| compound | symmetry | system | method | remark | result | measured |
|---|---|---|---|---|---|---|
| (100)-oriented LaAuAgGe2 surface | I-4m2 | slab thickness = 4.4 Å | r²SCAN | - | γ_surf 1.07 J m-2 | - |
| Al4Zr2C5 | R-3m | F substituting for C (next to 3 Al and 3 Zr), 1 in 20 | r2SCAN+D3(BJ) | - | ΔE_sub -2.82 eV | - |
| (110)-oriented Ti2NiAu surface | P4mm | slab thickness = 6.7 Å | GGA-PBEsol | - | γ_surf 1.79 J m-2 | - |
| (11-20)-oriented ordered Ga0.5Al0.5Bi surface | R3m | slab thickness = 6.7 Å | r²SCAN | - | mean nearest-neighbour distance 2.749 angstrom; height difference between the highest and lowest nuclei in the film 5.054 angstrom; shortest nearest-neighbor distance 2.740 angstrom | - |
| SiO2 | C2 | Sb at the Si position (site 4 of 4), 5% Sb substitution | DD-RSH-CAM | - | theoretical energy gap between occupied and unoccupied states 5.716 eV; total magnetization of the cell 1 μB; highest spin magnetic moment among all atomic sites 0.236 μB | - |
| Mg7Sb | P-6m2 | In at the Mg position (site 2 of 3), sublattice concentration 1/42 | GGA-PBEsol | doubtful | ΔE_sub -0.31 eV | - |
| TiAu9 | C2/m | neutral Au vacancy (site 1 of 5), 30-atom cell | GGA-PBEsol | - | density of states N(E) averaged over approximately EF ± 0.4 eV 0.467 states/eV per atom | - |
| Cu3Nb2O8 | P-1 | Cr at the Cu position (site 1 of 2), sublattice concentration 1/6 | HSE | not the ground state; doubtful | theoretical max. energy gap near EF 1.680 eV | Cu3Nb2O8 (P-1): band gap = 2.5 eV (film, 145 nm, 295 K, UV-vis absorption edge) |
| LaAuGaAl2 | - | slab model of the (100) surface, ~9 Å thick ({100} of the parent tetragonal lattice), outermost Al replaced by Sn | BEEF-vdW | - | density of states N(E) averaged over approximately EF ± 0.2 eV 0.417 states/eV per atom | - |
| B1 LiF | - | neutral native Li interstitial, 32-atom simulation cell | r²SCAN | - | total magnetization of the cell 1 μB; highest spin magnetic moment among all atomic sites 0.038 μB | - |
| MgRh2Zn2 | - | slab model of the (100) surface, ~14 Å thick, indexed on the ordered crystal's axes | GGA-PBEsol | - | theoretical band gap 0.00 eV | - |
| (001)-oriented CaMnF6 surface | Fm-3m | slab thickness = 8.1 Å | HSE | - | γ_surf 0.28 J m-2 | - |
| (100)-oriented Sr2Cu3O5 surface | Cmmm | slab thickness = 5.8 Å | r²SCAN | - | theoretical band gap 0.00 eV | - |
| Sn5GeSe12 | C2 | - | GGA-PBEsol | - | electron effective mass 0.21 m0 | - |
| CrSiTe3 | R-3 | ultrathin sheet, 1 layer thick | HSE | - | conduction band minimum below the vacuum level 4.32 eV | - |
| Mn7As2P2 | Amm2 | - | r²SCAN | - | crystal density 6.618 g cm⁻³; mean nearest-neighbour distance 2.382 angstrom; a-axis length 3.391 angstrom; b-axis lattice constant 7.172 angstrom; c-axis lattice parameter 12.31 angstrom; mean nearest-neighbour (NN) distance of phosphorus for a coordination number of 8 2.480 angstrom | - |
| ordered Sc0.625In0.375N | P2/m | neutral In vacancy (site 2 of 2), 32 atoms per supercell, pure elements as reference | r²SCAN | - | defect formation enthalpy ΔHf 5.38 eV | - |
| Ag3ZnAl6 | P-3m1 | neutral Al-on-Ag antisite defect (site 2 of 2), 40 atoms per supercell, pure elements as reference | GGA-PBEsol | - | defect formation enthalpy ΔHf 0.49 eV | - |
| TaMoN | P4/nmm | Mn at the Mo position, sublattice concentration 1/8 | GGA-PBEsol | - | a-axis length 3.052 angstrom; c-axis lattice parameter 7.699 angstrom; average distance from the dopant site to its nearest neighbor 2.004 angstrom; relative change in mean atomic volume -1.505 % | - |
| (110)-oriented BaRu2O8 surface | C2/m | slab thickness = 14.1 Å | PBEsol+DMFT | - | theoretical band gap 0.00 eV | - |
| KNaTeBr6 | P312 | neutral Br vacancy, 27-atom simulation cell | HSE | doubtful | theoretical max. energy gap near EF 1.581 eV | - |
| (100)-oriented Fe3C-type Pt3Si surface | - | slab thickness = 8.3 Å | r2SCAN+rVV10 | - | work function Φ 5.09 eV | - |
| In2Sb4Se4Te5 | - | Ti at the Sb position (site 2 of 4) in a sheet, sublattice concentration 1/8 | WC | doubtful | work function Φ 4.44 eV | - |
| Ti2Pt6CuAg3 | Cm | - | GGA-PBEsol | - | density of states N(E) averaged over approximately EF ± 0.4 eV 0.438 states/eV per atom; Hill shear modulus 79.84 GPa; Hill-averaged Young's modulus 212.6 GPa; largest normal-mode wavenumber at the simulation cell's Brillouin-zone center 237.4 cm^-1; excess enthalpy over a mechanical mixture of Cmmm TiPt3Ag2 and Cmmm TiPt3Cu2 13.61 meV atom⁻¹; Poisson's ratio (Voigt–Reuss–Hill average) 0.331 | - |
| Sc6PtTe2 | P31m | neutral Sc vacancy (12-fold site), 27-atom simulation cell | r²SCAN | - | mean radial shift ⟨Δr⟩ of the defect's first neighbours (negative if inward) -0.090 angstrom; largest atomic shift in the host crystal 0.315 angstrom | - |
| Ga4Al4P5As3 | Pmm2 | neutral native P interstitial, 32 atoms per supercell, pure elements as reference | GGA-PBEsol | doubtful | defect formation enthalpy ΔHf 2.84 eV | - |
| Ca2Cu3AlGe4 | P-4m2 | - | HSE | - | c33 167.9 GPa; c44 43.21 GPa; Poisson's ratio (Voigt–Reuss–Hill average) 0.257 | - |
| Sr6Pt2Pd | - | slab model of the (10-10) surface, ~13 Å thick, indexed on the ordered crystal's axes | GGA-PBEsol | - | work function Φ 2.76 eV | - |
| CaPt2GeSi | P4/nmm | - | HSE | doubtful: it includes the strain energy of another functional's geometry | enthalpy of formation -0.95 eV atom⁻¹ | - |
| NbTe5 | Cmcm | - | LDA | doubtful: it includes the strain energy of another functional's geometry | enthalpy of formation -0.22 eV atom⁻¹ | - |
| Ta5NbW3Ru3 | Pm | neutral W vacancy (site 3 of 3), 24-atom simulation cell | GGA-PBEsol | doubtful: the average over energy may be far from the value at the Fermi level itself, and can even change the other way | density of states N(E) averaged over approximately EF ± 0.4 eV 0.512 states/eV per atom | - |
| ordered MoS0.5Te1.5 | Pmn2_1 | ultrathin sheet, number of layers: 2 | rev-vdW-DF2 | doubtful | conduction band minimum below the vacuum level 3.87 eV | - |